Pb2RuTaO6 (#123), at 10 GPa by TM => volume 12 Å³ per atom
CaFeF5 (#71) by SevenNet-0 (machine-learned potential) => volume 15 Å³ per atom; vs observed: CaFeF5 (P21/c): volume = 14.11 Å³/atom (diffraction)